Calculated properties

Compound	Symmetry	System	lab value	Method	Remark	Atomic volume [Å3/atom]
CaCdHg6S8	#111	at 8 GPa	-	PBEsol	-	23.2
CoIrNi2Si8	R-3m	-1% uniaxial strain along [0001]	-	PBEsol	-	13.4
BiNb2Ge2Sb	#99	-1.6% biaxial strain in the (100) plane	-	PBEsol	-	18.9
zinc metagermanate (ZnGeO3)	#15	+3.6% uniaxial strain along [001]	-	rigid-ion Morse (force field)	-	13.6
Mo6C5	#12	-	-	PBE	-	11.4
AlB2-type calcium disilicide	-	-	CaSi2 (P-3m1): volume 22.25 Å³/atom (diffraction)	r2SCAN	-	20.3
Si4C	Cm	+0.5% biaxial strain in the (0001) plane	-	PBEsol	-	15.8
Tl2CdSnTe4	I-42m	-1.5% uniaxial strain along [110]	unstrained Tl2CdSnTe4 (I-42m): volume 32.02 Å³/atom (175 K, diffraction)	PBE	-	34.2
Pt5Rh3	#139	-	-	r2SCAN	-	14.7
Fe2Pt2SnSb	#160	-	-	PBEsol	-	18.7
CaB2SnO6	R-3	-1% biaxial strain in the (10-10) plane	unstrained CaB2SnO6 (R-3): volume 10.96 Å³/atom (diffraction)	CHGNet 0.3.0 (machine-learned potential)	-	11.3
Ca2H3NO6	#189	-	-	r2SCAN+D3(BJ)-ATM	-	9.5
2H-stannic sulfide	-	-	-	PBE+D3(BJ)	-	22.5
Hf2ZrTiO8	#82	-1.2% biaxial strain in the (100) plane	-	r2SCAN+D3(BJ)	-	10.7
CdZnO2	#8	-1.5% biaxial strain in the (001) plane	-	MACE-MPA-0 (machine-learned potential)	-	14.4
In8Te2Se3S3	#8	-	-	rev-vdW-DF2	-	30.3
gallium(III) antimonide (GaSb)	-	+2% uniaxial strain along [001]	-	r2SCAN	-	28.9
KMnP	#129	at 2 GPa	KMnP (P4/nmm) at ambient pressure: volume 23.36 Å³/atom (diffraction)	PBE	not the ground state	23.1
SrVAs2	#14	-	-	PET-OMat-S (machine-learned potential)	-	27.4
gallium mononitride (GaN)	#194	-	GaN (P63mc): volume 11.52 Å³/atom (diffraction)	r2SCAN+D4	-	11.1
titanium orthosilicate (TiSiO4)	#65	+1% biaxial strain in the (001) plane	-	PBEsol	-	9.3
NbW2MoS8	#156	+2% biaxial strain in the (0001) plane	-	GFN1-xTB (tight binding)	-	17.6
BaPbTi2O6	#123	-	-	PW91	-	12.8
GdLaAg4Sn4	#99	-	-	PBEsol	-	23.4
Rb3Mn2ZnF9	P63/mmc	-	-	PBE+U	-	16.2
NaLiPd6	#12	-1% biaxial strain in the (001) plane	-	PET-OMat-S (machine-learned potential)	-	15.3
WC-type molybdenum mononitride	#187	-	MoN (P63mc): volume 10.01 Å³/atom (diffraction)	rSCAN	-	10.1
anhydrous magnesium chloride (MgCl2)	#136	-	MgCl2 (P-3m1): volume 22.68 Å³/atom (diffraction)	WC	-	21.7
W3VS5Se3	P3m1	+3% biaxial strain in the (0001) plane	-	rev-vdW-DF2	-	19.6
Co2SiGe	Pmc21	-1.6% uniaxial strain along [100]	-	PET-OMat-S (machine-learned potential)	-	12.5
Pb2HfZrO6	#107	-	-	r2SCAN	-	14.4
BaYAgCuO5	#99	+0.5% biaxial strain in the (001) plane	-	PBE	-	14.0